Formula	Symmetry	System	Functional	Remark	Result	lab value
tetragonal Ag₂ZnSiTe₄	I4̄, no. 82	-	Boltzmann equation in the hybrid HSE06	-	HSE06 BTE fraction of phonon thermal conductivity arising from intermode tunneling at room temperature 6.20 %; lattice thermal conductivity anisotropy κ_max/κ_min at room temperature (HSE06) 1.01; κ_L along the lowest-κ_L direction (HSE06, 300 K) 1.39 W/(m K); mean phonon Γ/ω (HSE06, 300 K) 3.6 %; direction-averaged lattice thermal conductivity κ_lat at room temperature from the HSE06 phonon BTE 1.40 W/(m K)	-
tetragonal PbTeO₃	-	-	strained cells' stresses (r2SCAN+rVV10)	-	longitudinal (P-wave) modulus fed into AMSET 78 GPa	-
triclinic LiNb₂O₅	P1̄, no. 2	-	r2SCAN meta-GGA	-	shear modulus 61 GPa; Young modulus 155 GPa	-
cubic Ta₂WOs	Fm3̄m, no. 225	(331) facet	r2SCAN meta-GGA	-	vacuum work function 4.5 eV	-
Na2SiO3	Cmc21	-	r2SCAN+rVV10	-	shear modulus 37 GPa; Young modulus 95 GPa	-
tetragonal NiMnTiO₄	P4₃22, no. 95	-	r2SCAN+U	-	mass density 4.84 g/cm3; energy relative to competing phases 2 meV atom⁻¹	-
Sc3Zr2N4	R-3m	(10-17) surface	r2SCAN meta-GGA	-	vacuum work function 2.7 eV	-
rhombohedral Ti₃Nb₃Sn₂	R32, no. 155	-	r2SCAN, Reuss's bound at 300 K	-	r2SCAN-calculated K_Reuss at room temperature 138.1 GPa	-
tetragonal Sc₂GeS	I4₁/amd, no. 141	(001) facet	r2SCAN meta-GGA	-	surface energy 0.8 J/m^2	-
Zr3GeSi	Cmmm	-	r2SCAN+rVV10	-	E_form -0.9 eV atom⁻¹	-
tetragonal Ru₃AlSi₂	P4/mmm, no. 123	-	r2SCAN meta-GGA	-	shear modulus 119 GPa; Young modulus 310 GPa	-
monoclinic Cu₆Sn₅	-	(112) facet	r2SCAN meta-GGA	-	surface energy 0.8 J/m^2	-
monoclinic BiO₂	C2/c, no. 15	-	r2SCAN meta-GGA	-	E_form -1.1 eV atom⁻¹	-
orthorhombic MgFeCrO₄	Imma, no. 74	-	r2SCAN meta-GGA	-	largest site-resolved magnetic moment 3.92 μB; magnetic polarization J 0.32 T; magnetic energy difference ΔE = E_other − E_FM (lowest-energy other order) -63 meV per magnetic atom	-
InGa2AlO6	Pna21	temperature: 300	Boltzmann equation in the hybrid HSE06	-	Tr(κ_ph)/3 at room temperature at the HSE06 level 3.01 W/(m K); mean phonon Γ/ω (HSE06, 300 K) 1.9 %; HSE06 BTE fraction of phonon thermal conductivity arising from intermode tunneling at room temperature 18.01 %	-
Nb2As4O11	P-1	-	Meep, on r2SCAN with the gap of HSE06	-	efficiency of one zone of a flat lens at a wavelength of 532 nm 35.1 %	-
triclinic Ag₅Cr₂F₁₂	P1̄, no. 2	gap: HSE06, wavelength: 193, period: 100, width: 30, height: 150	r2SCAN, with independent particles	-	refractive index n of the film at 193 nm 1.94; optical constant k of the film at 193 nm 0.23	-
hexagonal BaZn(BO₃)F	P6̄, no. 174	-	r2SCAN meta-GGA	-	K_0 92 GPa	-
cubic V₃Ga₂N	P4₁32, no. 213	-	r2SCAN meta-GGA	-	net spin moment 0.0 μB per atom	-
rhombohedral TiVO₃	R3̄, no. 148	-	harmonic phonons (r2SCAN+U, with PBEsol+U's Born charges)	-	lowest optical phonon frequency at Γ from r2SCAN+U (negative if imaginary) 210 cm⁻¹; highest zone-centre mode frequency from r²SCAN+U, neglecting LO–TO splitting 634 cm⁻¹; wavenumber of the softest cell-doubling mode from r²SCAN+U (negative when imaginary) 125 cm⁻¹; wavenumber of the largest imaginary mode at the r²SCAN+U level (written as negative, 0 if absent) 0 cm⁻¹; highest phonon frequency ω_max calculated with r²SCAN+U 692 cm⁻¹; mean phonon wavenumber at the r²SCAN+U level 377.7 cm⁻¹	-
monoclinic CuMgInTe₃	Cm, no. 8	-	r2SCAN+rVV10	-	κ_L along a at room temperature (BTE, r2SCAN) 5.74 W/(m K); κ_L along b at room temperature (r2SCAN, phonon BTE) 7.20 W/(m K); c-axis lattice thermal conductivity at room temperature from the Boltzmann transport equation with r2SCAN 5.52 W/(m K); r2SCAN BTE mean free path Λ_50 at 50% thermal conductivity accumulation at room temperature 113.0 nm; κ_L (avg., isotopically pure, 300 K, r2SCAN-BTE) 6.29 W/(m K); r2SCAN BTE 4ph share of heat-carrying phonon scattering at room temperature 18.9 %	-
orthorhombic Ag₂SiO₃	P2₁2₁2₁, no. 19	-	r2SCAN with the gap of HSE06, with independent particles	-	optical constant k of the film at 365 nm 0.12; refractive index n of the film at 365 nm 2.23	-
cubic MgCr₂O₄	Fd3̄m, no. 227	-	HSE06 hybrid DFT	-	calculated electronic band gap 4.8 eV	MgCr2O4 (Fd-3m): band gap = 3.47 eV (nanostructure, UV-vis absorbance)
monoclinic Y₂O₂Te	C2/c, no. 15	(100) facet	r2SCAN meta-GGA	may be polar	surface energy 1.7 J/m^2	-
scheelite-type NaNdMo₂O₈	-	-	HSE06 hybrid DFT	-	κ_ph at room temperature along the most thermally conductive direction, from the BTE at the HSE06 level 2.39 W/(m K)	-
orthorhombic CsZnGaF₆	Imma, no. 74	(011) facet	r2SCAN meta-GGA	-	surface energy 0.5 J/m^2	-
orthorhombic Sc₂Pt	Pnma, no. 62	(010) facet	r2SCAN meta-GGA	-	surface energy 1.5 J/m^2	-
hexagonal Mn₂Ge	P6₃/mmc, no. 194	-	time-dependent r2SCAN	-	TDDFT principal electron energy-loss peak position 19.2 eV	-
rhombohedral Ca₃IrO₆	R3̄, no. 148	(011̄2) facet	r2SCAN meta-GGA	-	valence band maximum below the vacuum level 4.3 eV	-
Co2Be3	Cmcm	(061) surface	r2SCAN meta-GGA	-	surface energy 2.5 J/m^2	-
Ag2ZnSiSe4	I-4	temperature: 300, grain: 20	Boltzmann equation in PET-MAD, on a structure that the potential relaxed and DFT didn't	-	orientationally averaged lattice thermal conductivity κ_lat with grain-boundary scattering (d = 20 nm, T = 300 K, ML potential, BTE) 0.407 W/(m K)	-
YNi3	R-3m	-	r2SCAN meta-GGA	-	ω_p,mid/ω_p,max (principal values) 1; total solar absorptance of a smooth, flat surface 36 %; T_vis (daylight, 200 nm thick film) 0.00 %; Q_LSP (−ε′/ε″) at 555 nm 0.37; reflectivity at 555 nm 62 %; variation of reflectance R with polarisation at 555 nm 1 points	-